Within r2SCAN meta-GGA, Co1 Ir1 Si2 Sr2 (space group #115) is found to have an atomic volume of 23.9 A^3/atom.

Within r2SCAN+rVV10, TiIr (space group Cmcm) is found to have an atomic volume of 14.7 A^3/atom. When TiIr (P4/mmm) is measured, the volume is 15.21 Å³/atom (diffraction).

Within r2SCAN meta-GGA, Br6 K1 Na1 Te1 (space group #149) is found to have an atomic volume of 36.6 A^3/atom.

Within DFT-LDA, α-VIr (space group Cmmm) (-1.5% uniaxial strain along [100]) is found to have an atomic volume of 13.1 A^3/atom. Measurements on unstrained VIr (Cmmm) find a volume of 13.67 Å³/atom (diffraction).

Within EAM (force field), Mg1 Pd5 (space group #65) is found to have an atomic volume of 15.6 A^3/atom.

Within DFT (PBEsol), A15 V3Pt (space group Pm-3n) (-0.75% uniaxial strain along [110]) is found to have an atomic volume of 13.4 A^3/atom. When unstrained V3Pt (Pm-3n) is measured, the volume is 13.95 Å³/atom (diffraction).

Within optPBE-vdW, Se2 Te1 (space group #5) (+0.8% uniaxial strain along [010]) (remark: doubtful: it relaxed to a cell whose proportions differ from the given one's by over 8%) is found to have an atomic volume of 30.0 A^3/atom.

Within r2SCAN meta-GGA, Ga1 Pt1 Y2 (space group #38) is found to have an atomic volume of 22.8 A^3/atom.